Calculated properties

| compound | space group | case | theory | result | lab value |
|---|---|---|---|---|---|
| Co3Pt2Ni3 | Pm | +1.5% uniaxial strain along [010] | revPBE | computed E_gap 0.00 eV | - |
| cubic Ca1 O4 S1 | F4̄3m | under 3 GPa pressure | PBEsol0 | computed E_gap 7.65 eV | - |
| Ti2PtPdSi4 | Pm | at 7.5 GPa | DFT-r2SCAN | density of states within about 0.2 eV of the Fermi energy 0.352 states/eV per atom | - |
| rock salt TiC | Fm3̄m | - | revPBE | volume 10.3 A^3/atom | volume 10.13 Å³/atom (diffraction) |
| rhombohedral ordered GaP₀.₅As₀.₅ | R3m | same cell size and shape as In₂PAs | PBE0 | computed E_gap 0.44 eV | unstrained GaP0.5As0.5 (alloy, F-43m): band gap 2.05 eV |
| alpha-GeTe | R3m | -0.8% biaxial strain in the (0001) plane | GLLB-SC | computed E_g (direct) 0.751 eV | - |
| Ag4CuNiSn2 | Pm | +1.6% biaxial strain in the (100) plane | DFT-PBE | density of states within about 0.2 eV of the Fermi energy 0.366 states/eV per atom; strain-induced change in total energy 2.336 meV per atom; mean in-plane normal stress in the tension-positive convention 1.421 GPa | - |
| trigonal As1 Br1 Hg2 | P3m1 | - | DFT-PBE | formation energy per atom -0.19 eV per atom | - |